Hf3SnSSe7 [P3m1], neutral Se vacancy (site 3 of 7), 36-atom cell, from the pure elements
functional: rVV10
formation enthalpy: 3.32 eV

hexagonal perovskite Ba₅Nb₄O₁₅, substitutional selenium on the oxygen site (site 3 of 3), 1/15 substitution
functional: SG4
calculated largest E_g near the Fermi energy: 1.263 eV
calculated energy of the lowest unoccupied state relative to the highest occupied state: 1.263 eV
lab value: Ba5Nb4O15 (P-3m1): optical gap 3.91 eV (at an unstated temperature, from the onset of diffuse reflectance, on a powder)